First-principles data

ZnIn2Se4 (zinc indium selenide) (Fd-3m) by HSE06 → calculated smallest direct band-gap energy E_g,dir 1.32 eV, calculated band gap with SOC 1.11 eV; vs observed: ZnIn2Se4 (alloy, I-42m): smallest direct gap 1.82 eV; ZnIn2Se4 (phase not stated): band gap 1.82 eV (single crystal, photoelectric measurements)
IrRuF6 (R-3) by HSE06 → calculated smallest direct band-gap energy E_g,dir 2.50 eV, calculated band gap with SOC 2.39 eV
SnNaP (P3m1) by HSE06 → calculated smallest direct band-gap energy E_g,dir 1.93 eV
Mo2WSe2S12 (P312) by HSE06+D3 → calculated smallest direct band-gap energy E_g,dir 2.31 eV, calculated band gap with SOC 2.21 eV, theoretical density 3.89 g/cm^3, energy relative to competing phases 60 meV per atom
V3NbO10 (P21) by HSE06 → calculated smallest direct band-gap energy E_g,dir 3.20 eV
BaO8 (I41/a) by r²SCAN → calculated smallest direct band-gap energy E_g,dir 0.84 eV
ThPdS3 (Pnma) by HSE06 → calculated smallest direct band-gap energy E_g,dir 1.67 eV
TiAl2La2SrO9 (P3c1) by HSE06 → calculated smallest direct band-gap energy E_g,dir 4.81 eV, calculated band gap with SOC 4.73 eV